Calculated properties

crystal & symmetry & system & functional & G-modulus [GPa] & modulus of elasticity [GPa] & measured \\
\hline
TiWN4H2 & Pm & - & r2SCAN+rVV10 & 41 & 105 & - \\
NdCuSi & P6_3/mmc & - & DFT-r2SCAN & 52 & 132 & - \\
FeSi-type OsSi & P213 & - & DFT-r2SCAN & 88 & 233 & - \\
NiPt2InSb2 & P6_3/mmc & - & DFT-r2SCAN & 46 & 124 & - \\
KSnF3 & P2_12_12_1 & - & r2SCAN+rVV10 & 7 & 19 & - \\
CaMn2O4 & Fdd2 & - & r2SCAN+U & 50 & 129 & - \\
thortveitite-type Mg2As2O7 & C2/m & - & r2SCAN+rVV10 & 58 & 149 & - \\
SrZnSi & I4_1md & - & DFT-r2SCAN & 39 & 94 & - \\
CaCuVO4F & C2/c & - & DFT-r2SCAN & 35 & 92 & - \\
RbKLa2S4 & Pnma & - & r2SCAN+rVV10 & 24 & 60 & - \\
Ca2Th5N6Cl2F4 & R-3m & - & r2SCAN+rVV10 & 29 & 76 & - \\
VSi2 & Cmcm & - & DFT-r2SCAN & 111 & 270 & VSi2 (P6222): shear modulus = 142 GPa, Young's modulus = 331 GPa \\
CuAlO2 & P63/mmc & - & DFT-r2SCAN & 89 & 230 & - \\
ErNi4Ir & P6/mmm & - & DFT-r2SCAN & 85 & 220 & - \\
YScMg6 & P-43m & - & DFT-r2SCAN & 19 & 50 & - \\
TiMo3C4 & R3m & - & DFT-r2SCAN & 233 & 567 & - \\
KTlLa4O4Te3 & Cmmm & - & DFT-r2SCAN & 19 & 51 & - \\
Ca2Re3O12 & C2/c & - & DFT-r2SCAN & 22 & 56 & - \\
CsMg2Rh8Ge2As3 & P4/mmm & - & DFT-r2SCAN & 53 & 132 & - \\
Tl2Nb4O11 & C2/c & - & r2SCAN+rVV10 & 37 & 92 & - \\
Mg2NiIrAl & I4mm & - & DFT-r2SCAN & 63 & 155 & - \\
AgCuSc2O4 & R-3m & - & r2SCAN+rVV10 & 41 & 114 & - \\
K8HC13O(OH)7 & P-1 & - & r2SCAN+rVV10 & 21 & 52 & - \\
Pd3B & Pnma & - & DFT-r2SCAN & 56 & 154 & - \\
ScHfZr3C4Sb & P63mc & - & DFT-r2SCAN & 110 & 272 & - \\
NiAl & P2_13 & without spin polarization & DFT-r2SCAN & 91.8 & 233 & NiAl (Pm-3m): shear modulus = 70 GPa (single crystal, aggregate average of measured single-crystal constants); NiAl (Pm-3m): Young's modulus = 190 GPa \\
BiRhTeO6 & P-31c & - & DFT-r2SCAN & 66 & 174 & - \\
Ba3Si6O12N2 & Cm & - & DFT-r2SCAN & 45 & 116 & - \\
Pt10Au5B2 & P31m & - & DFT-r2SCAN & 45 & 127 & - \\
Mn3AlC & Pnma & - & DFT-r2SCAN & 101 & 246 & - \\
Na3Y4AgSe4S4 & C2/m & - & DFT-r2SCAN & 28 & 70 & - \\
Y3ScAl4O12 & Pm & - & DFT-r2SCAN & 125 & 313 & - \\